compound  symmetry  case  functional  remark  result  experiment
Au$_{6}$AlP$_{3}$  P$\bar{1}$  -  r2SCAN+rVV10  -  volume 18.3 Å³ per atom  -
scandium oxide  R$\bar{3}$c  -  r2SCAN+U  -  energy of formation -3.91 eV per atom  Sc2O3 (Ia-3): formation enthalpy -1918.8 kJ/mol (298 K)
Cu$_{2}$Ni$_{2}$O$_{5}$  P2/c  -  r2SCAN+U  -  volume 9.9 Å³ per atom  -
strontium metaniobate  P4/mmm  -  r2SCAN  -  volume 13.7 Å³ per atom  SrNb2O6 (P21/c): volume 13.18 Å³/atom (diffraction)
Ni$_{4}$Co$_{3}$V$_{9}$B$_{18}$N$_{18}$Cl$_{32}$  P3m1  -  r2SCAN+rVV10  -  energy of formation -1.42 eV per atom  -
LaSc$_{3}$O$_{6}$  P6$_{3}$/mmc  -  r2SCAN  -  net moment 0.00 μB per atom  -
O-form phosphorus pentoxide  -  (010) slab, a different cut  r2SCAN+rVV10  -  surface energy 1.17 J/m²  -
NiAl$_{2}$(P$_{2}$S$_{6}$)S$_{2}$  C2/m  -  r2SCAN+rVV10  -  net moment 0.00 μB per atom  -
ordered Cs$_{0.5}$Li$_{1.5}$TiF$_{6}$  P312  start: r²SCAN  derived from DFT (r2SCAN)  -  band gap of the r2SCAN run from which G0W0 starts 4.88 eV  -
NbPt$_{3}$Si  P$\bar{4}$m2  -  r2SCAN  -  volume 16.1 Å³ per atom  -
Cu$_{3}$RuO$_{5}$  P$\bar{1}$  -  r2SCAN  the magnetic order is undecided  net moment 0.00 μB per atom  -
HfNbMn$_{3}$Ga  P6$_{3}$mc  double counting: fixed, bands: r2scan, kelvin: 600  r2SCAN+DMFT at 600 K with a fixed double counting, paramagnetic  -  paramagnet's gap by DMFT 0.0 eV; paramagnet's largest lasting local moment along one axis by DMFT 1.01 μB; largest instantaneous local moment along one axis by DMFT 2.28 μB  -
MnCoGe  P6$_{3}$mc  -  r2SCAN  -  gain of a spin spiral over the lowest collinear order 0.0 meV per magnetic atom; twist of the spin spiral 0 ° per nm; angle from collinear of the spiral's nearest spins that turn 0.00 °  -
MgV$_{2}$Se$_{4}$  P2/c  -  r2SCAN+rVV10  -  density 5.11 g/cm³; energy above competing phases 47 meV/atom; cohesive energy 4.31 eV/atom  -
Li6Ni2CuN3  P-31m  -  r2SCAN  the magnetic order is undecided  net moment 0.04 μB per atom  -
FeCoAl3  R3m  -  r2SCAN  -  net moment 0.48 μB per atom  -